PtNi (R-3m); r2SCAN; volume: 13.4 A^3/atom
cadmium tin nitride (CdSnN2) (R-3m, #166); PBEsol; volume: 12.6 A^3/atom
Ga3B2As4Sb (R3m, #160); PET-OMat-S+D3(BJ) (machine-learned potential); volume: 20.0 A^3/atom
AlNiMoTi (F-43m, #216); HSE06; volume: 13.9 A^3/atom
LaLu3O6 (Pmn21), +1% biaxial strain in the (100) plane; PBEsol; volume: 12.9 A^3/atom
Al2In5As5Sb2 (R3m, #160); PBEsol; volume: 28.4 A^3/atom
Nb2Ta3VC6 (P3m1, #156); r2SCAN; volume: 10.8 A^3/atom
Fe3Mn2 (Fmmm, #69), at 12 gigapascals; r2SCAN; volume: 10.7 A^3/atom
TiW4Ta2 (R-3m, #166); SOGGA; volume: 16.1 A^3/atom
PbZnO3 (R-3, #148); PET-OMat-S+D3(BJ) (machine-learned potential); volume: 12.6 A^3/atom
NaAgO2 (C2/c); r2SCAN+D4; volume: 14.5 A^3/atom
ZrSe3 (P21/m), +2% uniaxial strain along [010]; optPBE-vdW; volume: 25.4 A^3/atom [observed: unstrained ZrSe3 (P21/m): volume = 23.74 Å³/atom (diffraction)]